GeSiN2O, (100) film, about 10 Å thick (on the ordered crystal's own axes), with Sb for the outermost N
functional: PBEsol
ionization potential: 4.53 eV

InAlO3 (Cc), (010) surface, 12.3 Å film
functional: PBEsol
E_vac − E_CBM: 4.56 eV

clinopyroxene MgGeO3 (C2/c)
functional: HSEsol
calculated minimum direct band gap: 4.344 eV
lab value: MgGeO3 (Pbca): optical gap = 5.68 eV (polycrystal, 295 K, diffuse reflectance)

ordered Ta0.5Nb0.5N (No. 187), F on the N site (next to 6 Nb), 6.25% F
functional: PBEsol
mean density of states in a window of roughly ±0.4 eV centred on E_F: 0.196 states/eV per atom

magnesium tin arsenide Mg2Sn2As3 (No. 160), (11-20) slab, 10.1 Å film
functional: PBEsol
remark: doubtful: it includes the strain energy of another functional's geometry
surface energy γ: 0.53 J/m²

CdCaAsBr (No. 187), (11-20) slab, 9.6 Å film
functional: PBE
E_vac − E_CBM: 2.99 eV

MnCo3 (Pm-3m), (111) surface, 5.9 Å film
functional: PBEsol
remark: doubtful
work function φ: 5.27 eV

Ca2SbCl (No. 156)
functional: PBEsol
formation energy: -1.50 eV per atom

W-Mo-Ag-Al compound WMoAgAl5 (No. 123), In on the Ag site, 1 in 4
functional: LDA
cell parameter a: 3.826 angstrom
c: 8.225 angstrom
⟨d⟩ from the doped site to its 12 NNs: 2.783 angstrom
relative change in volume per atom: 0.725 %

MgCd2Te3 (Cm)
functional: PBE0@PBE
calculated VBM–CBM gap: 2.59 eV

Mg2AgCuAs2 (P-4m2), Pb substituting for As, 1 in 8
functional: PBE
cell parameter a: 4.100 angstrom
c: 6.691 angstrom
⟨d⟩ from the doped site to its 9 NNs: 2.917 angstrom
relative change in volume per atom: 2.882 %

nickel rhodium telluride NiRh2Te4 (No. 8)
functional: PBEsol
remark: doubtful
formation energy: -0.35 eV per atom

magnesium gallium aluminum oxide MgGaAlO4 (No. 74), neutral missing O atom (next to 2 Al, 1 Ga and 1 Mg), 28-atom cell, from the pure elements
functional: PBE+D3(BJ)
remark: doubtful: it includes the strain energy of another functional's geometry
formation enthalpy: 6.11 eV

Hf2Ta3C5 (Immm)
functional: PBEsol
mean density of states in a window of roughly ±0.2 eV centred on E_F: 0.298 states/eV per atom
arithmetic mean of the Voigt and Reuss shear moduli: 223.6 GPa
aggregate Young's modulus Y (VRH): 539.4 GPa

Cu3Au-type Ir3V, (1 1 1) slab, 11.0 Å film
functional: PBEsol
work function φ: 5.41 eV

GeCo (No. 221)
functional: PBE
volume per atom: 12.6 A^3/atom